- NiH, film, in (001) orientation,, thickness of about 7 Å, with substitution of the outermost Ni by Li: AM05 electron work function 2.76 eV
- CrMo3C2N2 (11-20) [P-6m2], slab thickness = 7.1 Å: DFT (PBEsol) (remark: doubtful) electron work function 4.11 eV
- Pd2Cu3 (10-11) [R-3m], slab thickness = 7.0 Å: DFT (PBE) electron work function 4.77 eV
- Hf2CH (10-10) [R-3m], slab thickness = 3.8 Å: DFT (PBEsol) electron work function 3.98 eV
- CoNiGe2Si2 (11-20) [R-3m], slab thickness = 7.7 Å: DFT (PBE) electron work function 4.84 eV
- Sr2Ca2Bi2O (1 0 0) [Imm2], slab thickness = 12.0 Å: r2SCAN meta-GGA (remark: doubtful) electron work function 3.23 eV
- MoMn (0 1 0) [Cmmm], slab thickness = 6.4 Å: DFT (PBEsol) (remark: doubtful) electron work function 4.69 eV
- BiTaS2Se2 [Cm], free-standing 2D crystal, number of layers: 2: PBE+D3(BJ) (remark: doubtful) electron work function 5.64 eV
- Sc2In3AlN6, (010) film, about 10 Å thick (on the ordered crystal's own axes), with P for the outermost N: DFT-LDA electron work function 4.85 eV
- hcp Pb [P63/mmc], (0001) surface, 11.7 Å film: DFT (PBEsol) electron work function 3.84 eV [lab value: Pb (phase not stated): work function = 4.25 eV (measured in UHV)]
- 2H-TaS2 [P63/mmc], sheet, 2 layers: optB86b-vdW electron work function 6.11 eV [lab value: TaS2 (P63/mmc): work function = 5.6 eV]
- ScAu2In, film, in (110) orientation,, ≈7-Å-thick layer: AM05 electron work function 3.96 eV
- KCO2 (0 1 0) [Pbam], slab thickness = 16.6 Å: DFT (PBE) electron work function 3.90 eV
- TiNiSi4 [R-3m], (11-20) surface, 3.6 Å film: DFT (PBEsol) electron work function 4.35 eV
- CoFe [Imma], (010) surface, 7.9 Å film: DFT (PBEsol) electron work function 4.95 eV
- Cr2In [I4/mmm], (110) surface, 10.6 Å film: DFT-LDA electron work function 4.85 eV
- TiVGe2Si2 (1 0 0) [C2], slab thickness = 6.3 Å: DFT (PBEsol) electron work function 4.32 eV
- layered LiTiO2 (11-20) [R-3m], slab thickness = 4.3 Å: r2SCAN meta-GGA electron work function 2.74 eV
- AgAl (11-20) [P-6m2], slab thickness = 4.5 Å: DFT-LDA electron work function 4.63 eV
- Ta2Nb2C3 (11-20) [R3m], slab thickness = 4.7 Å: r2SCAN meta-GGA electron work function 3.82 eV
- PtIr (11-20) [R-3m], slab thickness = 5.5 Å: DFT (PBE) electron work function 5.29 eV
- PtNiSi2 [Pmn21], (100) surface, 7.0 Å film: DFT (PBE) electron work function 4.84 eV
- CaAlSi, film, in (11-20) orientation,, slab thickness of about 10 Å, indexed in the ordered cell, Ca atoms nearest the surface replaced with Sr: PBE+D4 electron work function 3.89 eV
- W3Mo2 (1 1 0) [C2/m], slab thickness = 8.4 Å: PBE+rVV10L electron work function 4.34 eV
- 3R-Nb2CS2, free-standing 2D crystal, number of layers: 2: r2SCAN meta-GGA (remark: doubtful) electron work function 5.73 eV
- Sr4As2O (1 0 0) [I4/mmm], slab thickness = 7.3 Å: r2SCAN meta-GGA electron work function 2.93 eV
- Mg2SnSiN4 [I-4], (100) surface, 7.1 Å film: optB88-vdW electron work function 5.31 eV
- Al6P4SbAs (0 1 0) [Cm], slab thickness = 6.0 Å: DFT (PBEsol) electron work function 5.07 eV
- CoSi2, film, in (110) orientation,, thickness of about 11 Å, with substitution of the outermost Si by Pt: DFT (PBEsol) electron work function 5.36 eV
- NiCu2 (0 1 0) [Immm], slab thickness = 10.6 Å: r2SCAN meta-GGA electron work function 4.77 eV
- In6Al (1 0 0) [C2/m], slab thickness = 11.7 Å: r2SCAN meta-GGA electron work function 3.99 eV
- ReSTe (0 0 1) [F-43m], slab thickness = 15.2 Å: RPBE electron work function 4.62 eV